tetragonal Th2Pd (I4/mcm) was studied in r2SCAN meta-GGA, where its mean atomic volume equals 26.6 Å^3/atom. Measurements on Th2Pd (I4/mcm) find a volume of 26.55 Å³/atom (diffraction).